According to r2SCANh, BaCuO2 (P42/mmc) has a V/N of 15 Å3/atom.

At the r2SCAN level, orthorhombic CaLaGe₃ (No. 63) shows a V/N of 24 Å3/atom.

According to r2SCAN0, rhombohedral BaZn₇Pd₈F₄₈ (No. 148) has a V/N of 12 Å3/atom.

At the r2SCAN+rVV10 level, monoclinic Ag₂CdGeTeSe₃ (No. 8) shows a V/N of 27 Å3/atom.

According to r2SCAN+rVV10, cubic RbY₃F₁₀ (No. 225) has a V/N of 14 Å3/atom. As measured, RbY3F10 (P63mc) has a volume of 13.91 Å³/atom (293 K, diffraction).

According to r2SCAN+rVV10, tetragonal Rb₂K₄Mg₃Si₃Te₆Se₆ (No. 113) has a V/N of 30 Å3/atom.

According to r2SCAN+U, monoclinic MnV₂O₇ (No. 15) has a V/N of 10 Å3/atom.

At the r2SCAN+rVV10 level, triclinic IrNb₃Mo₂Te₈ (No. 1) shows a V/N of 26 Å3/atom.

At the r2SCAN level, tetragonal TaMoSn (No. 129) shows a V/N of 19 Å3/atom.

According to r2SCAN, tetragonal Ni₂CuZn₄ (No. 139) has a V/N of 12 Å3/atom.

According to r2SCAN+rVV10, orthorhombic LiAgF₄ (No. 36) has a V/N of 12 Å3/atom.

According to r2SCAN, orthorhombic Zr₄Ge₄Si (No. 59) has a V/N of 18 Å3/atom.

At the PBEsol level, hexagonal HfN (No. 194) shows a V/N of 11 Å3/atom. Experiment gives HfN (Fm-3m) a volume of 11.53 Å³/atom (diffraction).

At the r2SCAN+rVV10 level, monoclinic Ag₈Cd₃MnGe₄Te₈Se₈ (No. 5) shows a V/N of 28 Å3/atom.

According to r2SCAN+rVV10, orthorhombic Ge₂Nb₅S₁₀ (No. 63) has a V/N of 19 Å3/atom.

At the r2SCAN level, trigonal Hf₃Zr₃Mo₄N₆S₈Br₄F₂ (No. 143) shows a V/N of 19 Å3/atom.

According to r2SCAN, tetragonal MgTi₂ON₂ (No. 129) has a V/N of 9 Å3/atom.

According to r2SCAN, trigonal Si₃₃C₃₁ (No. 156) has a V/N of 11 Å3/atom.

According to r2SCAN, hexagonal Hf₂Ni₃Pd₃ (No. 194) has a V/N of 14 Å3/atom.

At the r2SCAN level, cubic Mg₃Pd₂₀Si₆ (No. 225) shows a V/N of 15 Å3/atom.

According to r2SCAN, monoclinic YBiW₂O₉ (No. 15) has a V/N of 16 Å3/atom.

According to revTPSS, hexagonal CrIr (No. 187) has a V/N of 13 Å3/atom.

According to r2SCAN, trigonal Ba₂AlTaO₆ (No. 164) has a V/N of 13 Å3/atom.

According to r2SCAN+rVV10, BiMgTaO6 (P42nm) has a V/N of 12 Å3/atom.

At the r2SCAN level, α-AlAsO₄ shows a V/N of 14 Å3/atom. As measured, it has a volume of 13.63 Å³/atom (293 K, diffraction).

According to r2SCAN, tetragonal Ti₂Si₂Se (No. 129) has a V/N of 17 Å3/atom.

At the r2SCAN level, orthorhombic Ba₄Ti₃O₁₀ (No. 42) shows a V/N of 14 Å3/atom.

At the r2SCAN level, LaFe2P2 (I4/mmm) shows a V/N of 17 Å3/atom.

At the r2SCAN+rVV10 level, orthorhombic Mg₂ThTe₄ (No. 62) shows a V/N of 29 Å3/atom.

According to HSE06, tetragonal ZnGaAlSiAs₄ (No. 113) has a V/N of 22 Å3/atom.

According to r2SCAN, monoclinic Rb₄Nb₉O₁₆ (No. 8) has a V/N of 14 Å3/atom.

At the r2SCAN level, monoclinic Ca₄Zr₃W₄C₈ (No. 12) shows a V/N of 16 Å3/atom.